Simulation summary

Q: What does PBEsol give for Mg3Mn2HgSe6 [P3m1] (remark: not the ground state)?
A: The calculated band gap is 0.17 eV.

Task: estimate the HSE06 result for SnSeTe [P-3m1] (on the lattice of TiSeTe).
Answer: density of states within about 0.2 eV of the Fermi level 0.408 states/eV per atom

Q: What does PBEsol give for orthorhombic LaPtNi [Imma, no. 74]?
A: The density of states within about 0.2 eV of the Fermi level is 0.515 states/eV per atom, the shear modulus (Hill average) is 51.95 GPa, the Young's modulus (Hill average) is 138.8 GPa, the Drude plasma energy (mean over directions) is 3.122 eV, the resistivity times mean free path, ρλ (mean over directions) is 20.37 10⁻¹⁶ Ω m² and the Poisson's ratio (Hill average) is 0.336.

Q: What does PBEsol give for B3PAsSb [P3m1] (at 2 GPa) (remark: without LO-TO splitting)?
A: The highest zone-center phonon is 791 cm-1.

Q: What does HSEsol give for tetragonal SrNbNO2 [P4mm, no. 99] (shear strain of +4.5% between the [100] and [001] directions)?
A: The calculated band gap is 2.95 eV.
In experiments on unstrained SrNbNO2 (perovskite, I4/mcm), the band gap is 1.8 eV (powder, UV-vis diffuse reflectance spectroscopy).

Q: What does r2SCAN+D3(BJ) give for CrB-type NbB (+0.8% biaxial strain parallel to (001))?
A: The density of states within about 0.2 eV of the Fermi level is 0.229 states/eV per atom, the mean Fermi velocity is 6.207 10⁵ m/s, the energy relative to the unstrained cell is 2.663 meV/atom and the mean in-plane stress, positive in tension is 4.671 GPa.

Task: estimate the PBEsol result for rhombohedral TiTaW2Mo4 [R-3m, no. 166].
Answer: volume 15.6 Å³/atom

Q: What does r2SCAN+rVV10 give for monoclinic Sn2CdO2Cl2 [C2/m, no. 12]?
A: The density is 5.098 g/cm³, the mean distance to the nearest neighbour is 2.313 Å, the lattice constant a is 12.52 Å, the lattice constant b is 3.641 Å, the lattice constant c is 8.002 Å and the β of the conventional cell is 126.1 °.

Q: What does sX-LDA give for monoclinic Cd2I3Cl3 [C2, no. 5] (+2% biaxial strain parallel to (001))?
A: The calculated band gap is 2.96 eV.

Q: What does PBEsol give for Ti3AuAl2 [P4/mmm] (on the lattice of Ti3CuAl2)?
A: The resistivity from phonons at 300 K (in the basal plane) is 19.22 μΩ cm, the resistivity from phonons at 300 K (along c) is 40.02 μΩ cm, the electron-phonon coupling constant λ is 0.394 and the electrons' mean free path at 300 K is 4.851 nm.

Q: What does PBEsol give for tetragonal RuRh2Pt [I-4m2, no. 119] (+1% [001] uniaxial strain)?
A: The density of states within about 0.2 eV of the Fermi level is 1.179 states/eV per atom, the mean Fermi velocity is 4.500 10⁵ m/s, the energy relative to the unstrained cell is 1.427 meV/atom and the uniaxial stress, positive in tension is 3.402 GPa.

Task: estimate the PET-OMat-S (machine-learned potential) result for Mg2Hf2AsP3 [Pm].
Answer: formation energy -0.87 eV/atom

Task: estimate the r2SCAN result for tetragonal MgHgTe2 [P-4m2, no. 115] (+1% (001) biaxial strain, out-of-plane dimension fixed).
Answer: energy relative to the unstrained cell 1.800 meV/atom and mean in-plane stress, positive in tension 0.809 GPa

Q: What does r2SCAN give for tetragonal Zr5TiSn2 [I4/mmm, no. 139]?
A: The formation energy is -0.37 eV/atom.

Q: What does OFR2 give for LiZrNO [Pmmn] (remark: doubtful)?
A: The hole mass (harmonic mean over directions) is 0.456 m_e.

Task: estimate the HSE06+D3 result for tetragonal BeSe [P4/nmm, no. 129].
Answer: calculated smallest direct gap 3.592 eV
In experiments on BeSe (zincblende, F-43m), the smallest direct gap is 5.5 eV (direct gap at zone centre).